Calculated properties

With DFT-r2SCAN, we obtain for As1 Co1 Mn1 (Pnma) a mean atomic volume of 13.3 Å3/atom. Calculations on ilmenite CdTiO3 with DFT-r2SCAN yield a mean atomic volume of 11.8 Å3/atom. Experiment gives CdTiO3 (R-3) a volume of 11.85 Å³/atom (diffraction). Calculations on Ca1 Cu3 O12 Pt4 (Im-3) with DFT-r2SCAN yield a mean atomic volume of 10.6 Å3/atom. As measured, it has a volume of 10.50 Å³/atom (diffraction). With r²SCAN0, we obtain for Hf1 Mo1 O4 (Cmmm) a mean atomic volume of 11.9 Å3/atom. Calculations on Ag1 Cu1 I2 (I-42d) with DFT-r2SCAN yield a mean atomic volume of 31.1 Å3/atom. With DFT-r2SCAN, we obtain for Co2CuGe2 (Pmma) a mean atomic volume of 12.6 Å3/atom. With DFT-r2SCAN, we obtain for Fe8 Si1 (I4/mmm) a mean atomic volume of 11.7 Å3/atom. With r²SCAN+U, we obtain for Fe1 Ho1 O3 (Pnma) a mean atomic volume of 11.2 Å3/atom. Experiment gives it a volume of 11.22 Å³/atom (diffraction). Calculations on Co1 Fe3 Ga1 (Cm) with DFT-r2SCAN yield a mean atomic volume of 12.0 Å3/atom. With DFT-r2SCAN, we obtain for LiScGe (P4/nmm) a mean atomic volume of 17.9 Å3/atom. Calculations on Co3 Ge2 Zn2 (R-3m) with DFT-r2SCAN yield a mean atomic volume of 12.6 Å3/atom. With r²SCAN+U, we obtain for B2 Ba1 Cu1 O5 (C2) a mean atomic volume of 13.2 Å3/atom. As measured, it has a volume of 13.04 Å³/atom (diffraction).